DFT results

InGa3P4 in No. 8, biaxial ε∥ = +3.6%, (100) plane | DFT-PBEsol | strain energy 27.56 meV/atom | mean biaxial stress (tension positive) 5.535 GPa
TiSSe, sheet, on the lattice of MoSSe | DFT-PBEsol | avg. NN distance rNN 2.420 Å | thickness excluding van der Waals radii 3.211 Å | mean distance d_avg of the 6 nearest atoms from the Ti site 2.450 Å
AlBNAs in No. 160 | DFT (LDA) | atomic volume 12.0 Å³/atom
Ga4TeSeS2 in No. 156 | PET-MAD-S 1.6+D3(BJ) (machine-learned potential) | atomic volume 24.1 Å³/atom
Ge3SSeTe in P3m1, -2.25% biaxial strain in the (11-20) plane, other dimensions held | WC (remark: doubtful: the k-points may have missed a band edge, or a crossing of bands) | theoretical band gap 0.24 eV
YGa2AlN4 in No. 160 | SevenNet-l3i5 (machine-learned potential) | elastic tensor component C11 281.5 GPa | elastic tensor component C12 170.0 GPa | elastic tensor component C13 108.9 GPa | elastic tensor component C33 417.9 GPa | elastic tensor component C44 -2.81 GPa
TaSi3C4 in No. 156, uniaxial strain ∥ [11-20]: +3%, transverse dimensions constant | DFT-PBE | density of states within about 0.4 eV of the Fermi energy 0.154 states/eV per atom | strain energy 12.36 meV/atom | applied uniaxial stress (σ > 0 for tension) 11.34 GPa
Ge3S4Se2, sheet | HSE06@PBE | theoretical band gap 0.76 eV
ScMoGa2 in No. 25, biaxial ε∥ = -1%, (001) plane | SCAN | density of states within about 0.2 eV of the Fermi energy 0.611 states/eV per atom | Fermi-surface average of vF 3.391 10⁵ m/s | strain energy 2.449 meV/atom | mean biaxial stress (tension positive) -2.094 GPa
PbTiO3 in No. 160 | DFT-PBEsol | atomic volume 12.3 Å³/atom; vs experiment: PbTiO3 (P4mm): volume = 12.68 Å³/atom (298 K, diffraction)
cubic antiperovskite Sr3NBi | PBEsol+D3(BJ) | atomic volume 26.7 Å³/atom
Cu2Co3Ni3 in No. 166 | DFT-PBE | cell parameter a 3.996 Å | unit-cell edge length c 19.52 Å | ρ_calc 8.858 g cm⁻³ | avg. NN distance rNN 2.434 Å | minimum distance from Ni to its nearest neighbors 2.427 Å | first-shell Ni bond distance (max.) 2.450 Å
LiNbO2 in No. 194 | MACE-MPA-0 (machine-learned potential) | atomic volume 10.2 Å³/atom; vs experiment: volume = 9.66 Å³/atom (diffraction)
ZrSSe, sheet, +1.5% biaxial strain in its plane | WC | mh* (harmonic average over directions) 0.201 m0 | strain energy 4.580 meV/atom | mean normal membrane stress (tension positive) 1.235 N/m
InGaSb2 in No. 59, under 2 GPa pressure | RPBE | density of states within about 0.2 eV of the Fermi energy 0.439 states/eV per atom
Co in Fm-3m | DFT-PBE | density of states within about 0.2 eV of the Fermi energy 1.192 states/eV per atom | Fermi-surface average of vF 3.683 10⁵ m/s | spin polarization near the Fermi level -74.41 % | G_VRH 98.82 GPa | Young's modulus E in the Hill approximation 255.2 GPa | elastic tensor component C11 282.7 GPa; vs experiment: Young's modulus = 199.7 GPa (β (fcc), 298 K), C11 = 225 GPa (298 K); Co (P63/mmc): shear modulus = 78 GPa
PbSnO3 in No. 221, under 20 GPa pressure | DFT-PBE | cell parameter a 3.980 Å | ρ_calc 9.848 g cm⁻³ | avg. NN distance rNN 2.155 Å | mean distance d_avg of the 6 nearest atoms from the Sn site 1.990 Å; vs experiment: PbSnO3 (phase not stated) at ambient pressure: density = 8.1 g/cm³
YAg3C in No. 221, lattice parameters set to ScAg3C values | MACE-MPA-0 (machine-learned potential) | lowest ω_opt(Γ) (< 0 if imaginary) -115.9 cm-1
GaSBr in No. 59 | DFT (LDA) | theoretical minimum direct energy gap 1.312 eV
AuInSTe in No. 160, under 3 GPa pressure | PET-MAD-S 1.6 (machine-learned potential) | atomic volume 26.5 Å³/atom
K2CrO4 in No. 63 | DFT-PBEsol | bulk elastic modulus 30 GPa; vs experiment: K2CrO4 (Pnma): bulk modulus = 26 GPa
BiMnO3 in No. 221 | DFT-PBEsol | spin polarization near the Fermi level -23.14 % | maximum atom-resolved spin moment 3.328 Bohr magnetons; vs experiment: BiMnO3 (monoclinic perovskite, C2): ordered moment = 3.2 μB (for Mn, 20 K, neutron powder diffraction)
YAlN2 in Ima2 | DFT-PBE | formation energy per atom -1.19 eV atom⁻¹
monoclinic HfO2 in P21/c, at 7.5 GPa | revPBE | CBM effective mass 1.30 m0
GaB3P4 in No. 215 | AM05 | G_VRH 112.0 GPa | Young's modulus E in the Hill approximation 264.3 GPa | elastic tensor component C11 257.1 GPa | elastic tensor component C12 78.19 GPa | elastic tensor component C44 130.1 GPa
TiWO5 in No. 38 | DFT-PBE | density of states within about 0.2 eV of the Fermi energy 0.078 states/eV per atom
Ru3PtTiSi5 in No. 99 | DFT-PBE (remark: doubtful) | density of states within about 0.2 eV of the Fermi energy 0.300 states/eV per atom
MoTe2, freestanding sheet, +0.5% equibiaxial in-plane strain | DFT-PBE | lowest ω_opt(Γ) (< 0 if imaginary) 113.0 cm-1
antifluorite Na2S in No. 225 | DFT (r2SCAN) | theoretical minimum direct energy gap 3.157 eV
Cu2PbNP in P4/mmm | DFT-PBE | atomic volume 16.4 Å³/atom
Mo2SSe3 in No. 187 | PET-OMAD-S (machine-learned potential) (remark: doubtful: it includes the strain energy of another functional's geometry) | formation energy per atom -0.77 eV atom⁻¹
TiO2-II in Pbcn | PET-OMat-S (machine-learned potential) | bulk elastic modulus 200 GPa; vs experiment: bulk modulus = 258 GPa (powder)